Calculated properties

Mg₃ZnTe₄ (Pm3̄m, no. 221); PBEsol; volume 25 A^3/atom
In₃P₂As (Pmm2, no. 25), +2% biaxial strain in the (001) plane; PET-OMat-S+D3(BJ) (machine-learned potential); volume 27 A^3/atom
Cu₂InGaO₄ (C2/m, no. 12); MACE-MPA-0 (machine-learned potential); volume 13 A^3/atom
LaGa2 (P6/mmm), +0.5% biaxial strain in the (0001) plane; r2SCAN; volume 24 A^3/atom [experimental value: unstrained LaGa2 (P6/mmm): volume 23.79 Å³/atom (diffraction)]
Ta₂NbCN₂ (Pm, no. 6), +2.25% uniaxial strain along [010]; MACE-MPA-0 (machine-learned potential); volume 12 A^3/atom
GeSiO₄ (P2₁2₁2, no. 18), +1.2% biaxial strain in the (100) plane; PBEsol; volume 9 A^3/atom
WMoO6 (P4mm), -0.8% uniaxial strain along [100]; PBE; volume 14 A^3/atom
Ti₃Sn₃N₈ (P6̄, no. 174); PBE; volume 16 A^3/atom